DFT results

crystal & space group & case & functional & result & lab value \\
\hline
BaAuBi & P63/mmc & - & r2SCAN+rVV10 & density 9.33 g/cm³; energy above competing phases -93 meV/atom; cohesive energy 3.78 eV/atom; states at Fermi level 0.04 per eV per atom & - \\
tetragonal LiMgBN$_2$ & I-4m2 & - & DFT (PBE) & volume 12.9 Å³ per atom & - \\
Na3PdSb & P213 & - & r2SCAN meta-GGA & density 4.37 g/cm³; energy above competing phases 132 meV/atom; cohesive energy 2.35 eV/atom; states at Fermi level 0.06 per eV per atom & - \\
monoclinic KCr$_3$Se$_3$S$_2$ & P2$_1$/m & - & DFT (PBE) & net moment 0.00 μB per atom & - \\
orthorhombic MnCoGe & - & - & r2SCAN meta-GGA & density 7.96 g/cm³; energy above competing phases 21 meV/atom; cohesive energy 4.17 eV/atom & - \\
monoclinic PbBiO$_2$F & P2$_1$/m & - & an optimally tuned hybrid (PBE-based, with a spin-orbit correction) & calculated excess of the least direct gap over the band gap, by the optimally tuned hybrid 0.11 eV & - \\
orthorhombic YCo$_3$ & Cmcm & - & r2SCAN meta-GGA & largest atomic moment 1.92 μB; magnetisation 0.80 T; size of the spin polarisation at Fermi level 49 %; lead of parallel spins over the best other order 50.6 meV per magnetic atom & YCo3 (R-3m): ordered moment = 0.65 μB (for Co, 50 K, neutron powder diffraction), saturation moment per atom = 0.38 μB (crystalline, average Co moment) \\
hexagonal FeReN$_2$ & P6$_3$/mmc & - & r2SCAN meta-GGA & calculated band gap 0.00 eV & - \\
triclinic KGaSn$_2$Se$_6$ & P1 & - & r2SCAN+rVV10 & volume 29.7 Å³ per atom & - \\
BaAlReO6 & P312 & no spin & r2SCAN meta-GGA & volume 14.2 Å³ per atom & - \\
orthorhombic LaCuMgS$_3$ & Cmcm & - & r2SCAN+rVV10 & bulk modulus 82 GPa & - \\
NaAlSiO4 & Pnma & - & r2SCAN meta-GGA & net moment 0.00 μB per atom & - \\
hexagonal PI$_3$ & P6$_3$ & - & HSE06 hybrid DFT & calculated least direct gap 2.82 eV & - \\
NbMoO4 & I41md & - & r2SCAN meta-GGA & energy of formation -2.43 eV per atom & - \\
RbYMnTe3 & Cmcm & - & r2SCAN+rVV10 & net moment 0.00 μB per atom & - \\
tetragonal La$_3$Pt$_2$ & P4/mbm & - & DFT (PBE) & volume 27.3 Å³ per atom & - \\